crystal  space group  system  expt.  theory  result
NbWIr$_{6}$  P$\bar{6}$m2  uniaxial strain ∥ [0001]: -2%  -  rSCAN  density of electronic states g(E) within roughly 0.2 eV on either side of the Fermi level 0.408 states/eV per atom
GaAlO$_{3}$  R3c  -  -  DFT (PBE)  lowest zone-centre optic mode frequency (negative when imaginary) 179.7 1/cm
Li2AgAuPd2O4  Pmm2  -1% biaxial strain in the (100) plane  -  DFT (PBE)  unit cell dimension a 3.025 angstrom; b-axis length 4.398 angstrom; c lattice constant 19.06 angstrom; density ρ 7.799 g cm⁻³; avg. NN distance r$_{NN}$ 2.072 angstrom; minimum distance from Ag to its nearest neighbors 2.221 angstrom
InAlNSb  R3m  -  -  RPBE+D3  density of electronic states g(E) within roughly 0.2 eV on either side of the Fermi level 0.239 states/eV per atom; average v$_{F}$ 4.542 10⁵ m/s
rock-salt SnSe  Fm$\bar{3}$m  -  SnSe (Pnma): transverse speed of sound 1250 m/s (ultrasonic pulse echo); SnSe (orthorhombic distorted rock salt, Pnma): Debye temperature 188 K (300 K); SnSe (α, Pnma): longitudinal speed of sound 2717 m/s  PET-MAD-S 1.6 (machine-learned potential)  polycrystalline longitudinal elastic wave velocity v$_{l}$ 3.769 km s⁻¹; v$_{t}$ (polycrystal) 2.083 km s⁻¹; θ$_{D}$ from elastic constants 229.2 K
In$_{2}$AuSb$_{3}$  P$\bar{3}$m1  -  -  DFT (PBEsol)  ΔH$_{f}$ -0.04 eV atom⁻¹
IrNiSi$_{2}$  Pmm2  -  -  PET-OMat-S (machine-learned potential)  volume 12.8 Å³ per atom
ScTaGe2Te2  P4mm  -  -  PET-OMat-S (machine-learned potential)  ΔH$_{f}$ -0.52 eV atom⁻¹
YPbPS  P4/mmm  -4.5% (001) biaxial strain  -  RPBE  density of electronic states g(E) within roughly 0.2 eV on either side of the Fermi level 0.041 states/eV per atom; strain-induced change in total energy 66.93 meV per atom; mean biaxial stress (tension positive) -10.46 GPa
MoCo$_{3}$  Pm$\bar{3}$m  -  MoCo3 (P63/mmc): volume 11.69 Å³/atom (diffraction)  DFT (PBE)  volume 11.5 Å³ per atom
YAg$_{2}$  I4/mmm  -  -  DFT (PBE)  basal-plane ρλ 15.82 10⁻¹⁶ Ω m²; product of resistivity and electron mean free path along the c direction 17.64 10⁻¹⁶ Ω m²
Zn3InAlO6  R3m  +0.5% biaxial strain in the (0001) plane  -  DFT (PBEsol)  volume 11.5 Å³ per atom